| Formula | Symmetry | measured | Theory | Remark | Volume [Å³ per atom] |
|---|---|---|---|---|---|
| C40 TaGe2 | No. 181 | volume 15.79 Å³/atom (diffraction) | DFT-PBEsol | - | 15.8 |
| In2MnZr2S6 | C2/m | - | SevenNet-0 (machine-learned potential) | not the ground state | 24.4 |
| VMo | No. 227 | - | DFT-r2SCAN | - | 14.4 |
| Zr3Fe2Cu | No. 123 | - | EAM (force field) | - | 15.8 |